- Nb2W2Se3Te5 (space group P3m1): rev-vdW-DF2 calculated E_gap 0.00 eV
- ZrSSe, two-dimensional structure: SCAN calculated E_gap 1.21 eV
- Cd4SSeTe2 (space group P-42m): r2SCAN0 calculated E_gap 2.22 eV
- WTiSi2 (space group Pmc21), -2% uniaxial strain along [001]: PBE calculated E_gap 0.00 eV
- hexagonal BN: HSE06 calculated E_gap 4.82 eV; vs measured: band gap 6.4 eV (hexagonal, approximate)
- HfBa2O4 (space group I4/mmm), -2% axial strain in the [001] direction: PBEsol calculated E_gap 3.33 eV
- MoWSe2Te2 (space group P-6m2), +1% axial strain in the [11-20] direction: rev-vdW-DF2 calculated E_gap 0.70 eV
- 1T-FeCl2 (space group P-3m1), initial structure: 1T (octahedral): LDA (VWN) calculated E_gap 0.00 eV
- WV7N8 (space group P-3m1): PBE calculated E_gap 0.00 eV
- NaCl-type CdS: HSE06 calculated E_gap 0.83 eV; vs measured: CdS (hexagonal, P63mc): band gap 2.42 eV
- wurtzite ZnO (space group P63mc), +3% biaxial strain in the (11-20) plane, other dimensions held: PBE calculated E_gap 0.57 eV; vs measured: unstrained ZnO (P63mc): band gap 3.2 eV (300 K)
- Y3Cu2 (space group P63/m), +3% biaxial strain in the (11-20) plane, other dimensions held: PBEsol calculated E_gap 0.00 eV
- Al2GaN3 (space group P3m1), biaxially strained by -0.5% in the (0001) plane: HSE06@PBE calculated E_gap 4.11 eV; vs measured: Al2GaN3 (alloy, P63mc): band gap 4.87 eV (film, optical transmittance and reflectance)
- CoRh (space group P-6m2), biaxially strained by +0.5% in the (11-20) plane: rVV10 calculated E_gap 0.00 eV
- cubic perovskite ZrSrO3: optB88-vdW calculated E_gap 3.26 eV
- NbTaLi2O6 (space group R-3): HSE06@PBE calculated E_gap 4.82 eV
- MnRbCsCl4 (space group I4mm), AFM stacking of FM (101) layers: PBE0 calculated E_gap 5.59 eV
- ordered Cd0.5Zn0.5S (space group P3m1): HSE06@PBE calculated E_gap 2.43 eV
- Al4PBi2Sb (space group Pmm2): r²SCAN calculated E_gap 0.66 eV
- In2PbS2Te2 (space group R3m): rev-vdW-DF2 calculated E_gap 0.00 eV
- wurtzite GaN (space group P63mc): B3LYP calculated E_gap 3.45 eV; vs measured: band gap 3.39 eV (bulk)
- ZnCd2MgS4 (space group P3m1), +0.8% axial strain in the [11-20] direction: HSE06@PBE calculated E_gap 2.40 eV
- InSbSe3 (space group R3m), +1.5% equibiaxial strain in (0001), other strain components zero: PBEsol+D3 calculated E_gap 0.40 eV; vs measured: unstrained InSbSe3 (α, orthorhombic): band gap 1.1 eV
- WVSi2 (space group Pmm2), +3.6% biaxial strain in the (010) plane, other dimensions held: PW91 calculated E_gap 0.00 eV
- BiHfSrKO6 (space group F-43m): PBE0 calculated E_gap 3.81 eV
- ordered Sc0.5Ga0.5N (space group R3m): HSEsol calculated E_gap 3.04 eV
- Sn2Ge3SiN8 (space group C2/m): HSE06@PBE calculated E_gap 2.12 eV
- Ge3Si3N8 (space group Pm), -3% uniaxial strain along [001], other dimensions held: PBE0@PBE calculated E_gap 5.79 eV
- Eu2AgCuAs2 (space group P-6m2): SCAN calculated E_gap 0.00 eV
- Mo3WS6Se2 (space group P3m1), biaxially strained by +4.5% in the (0001) plane: LDA calculated E_gap 0.00 eV
- Ge3C (space group P3m1), biaxially strained by +1.6% in the (0001) plane: GFN1-xTB (tight binding) calculated E_gap 0.00 eV
- RbLiTe2 (space group P63/mmc), at 1.5 GPa: HSE06 calculated E_gap 0.45 eV